Computed values

Formula, Symmetry, Functional, Volume [Å^3/atom], observed
Ruddlesden–Popper Ti₃Sr₄O₁₀, -, DFT-r2SCAN, 12.6, -
LaEuScO4, I4mm, DFT-r2SCAN, 14.5, -
K₃Nb₃O₁₂B₂, P31m, DFT-r2SCAN, 13.3, volume 13.16 Å³/atom (diffraction)
Fe₂Cs₆O₅, C2/m, DFT-r2SCAN, 25.8, -